Task: estimate the revPBE result for a sheet of GeSe (on the lattice of GeS).
Answer: electron affinity 3.5 eV

Q: What does rev-vdW-DF2 give for PbGeCSe [No. 160]?
A: The lattice constant a is 3.252 Å, the lattice constant c is 26.21 Å, the density is 7.696 g/cm³ and the mean distance to the nearest neighbour is 2.218 Å.

Q: What does GFN1-xTB (tight binding) give for GeSi₁₃ [No. 160] (-1% uniaxial deformation along [11̄00])?
A: The energy relative to the unstrained cell is 0.844 meV/atom and the uniaxial stress, positive in tension is -1.223 GPa.

Q: What does GGA-PBE give for ordered In₀.₅Al₀.₅Te [No. 166] (uniaxial [112̄0] strain of +2.4%, laterally clamped)?
A: The density of states within about 0.2 eV of the Fermi level is 0.174 states/eV per atom, the mean Fermi velocity is 6.786 10⁵ m/s, the energy relative to the unstrained cell is 3.152 meV/atom and the uniaxial stress, positive in tension is 1.435 GPa.

Task: estimate the GFN1-xTB (tight binding) result for AlB₇N₈ [No. 35] (-1% uniaxial deformation along [001]).
Answer: theoretical smallest direct gap 2.548 eV

Q: What does PET-OMat-S (machine-learned potential) give for TaWCN [Pmm2] (-1.5% uniaxial strain along [001])?
A: The energy relative to the unstrained cell is 4.273 meV/atom and the uniaxial stress, positive in tension is -8.664 GPa.

Q: What does HSE06@PBE give for a sheet of BiCl₃?
A: The electron affinity is 4.0 eV.

Q: What does PET-OMat-S+D3(BJ) (machine-learned potential) give for ordered WSe₁.₅S₀.₅ [No. 8]?
A: The volume is 19 Å³ per atom.

Task: estimate the GGA-PBEsol result for ZnSiO3 [Imm2] (started as Cm).
Answer: energy relative to the Imm2 structure 0.010 meV/atom

Q: What does PET-OMAD-S (machine-learned potential) give for InGa₅Sc₂N₈ [No. 111] (-2% uniaxial deformation along [001])?
A: The volume is 12 Å³ per atom.

In experiments on InP (P63mc), the band gap is 1.42 eV (nanostructure, 300 K, photoluminescence).
Task: estimate the HSE06 hybrid DFT result for InP [No. 186] (with the lattice vectors of InAs).
Answer: theoretical band gap 0.7 eV

Task: estimate the GGA-PBE result for Hf₂SnSiO₈ [No. 119] (uniaxial [110] strain of +2.4%, laterally clamped).
Answer: mean electron mass 0.54 electron masses